DFT results

GGA-PBEsol gives gallium antimonide (GaSb) a formation energy from the elements of -0.1 eV atom⁻¹. In experiments on it, the formation enthalpy is -41.8 kJ/mol (298 K). GGA-PBE predicts that cubic double perovskite TaBiBa2O6 (-1.5% uniaxial strain along [001]) has a lowest Γ-point phonon frequency excluding acoustic modes (imaginary reported as negative) of -142.2 cm^-1. GFN1-xTB (tight binding) gives SiGe in P21/m (+1% biaxial strain in the (001) plane) a cell volume per atom of 23 Å3/atom. vdW-DF-cx predicts that Au2PbP2 in Cmcm has a cell volume per atom of 21 Å3/atom. In the lab, it shows a volume of 20.64 Å³/atom (diffraction). LDA predicts that a 2D slab of ReVSe4 has a m_h* (harmonic average over directions) of 2.325 m0. r²SCAN gives AlV2 in #136 (-3.6% biaxial strain in the (001) plane, other dimensions held) an average DOS within approximately ±0.4 eV of the Fermi level of 0.799 states/eV per atom, an elastic strain energy of 48.81 meV per atom and a mean biaxial stress (tension positive) of -17.19 GPa. LAK predicts that cubic strontium stannate (remark: doubtful) has a m_h* (harmonic average over directions) of 1.065 m0. Stillinger-Weber (force field) gives CdHgSTe in #160 a bulk elastic modulus of 50 GPa.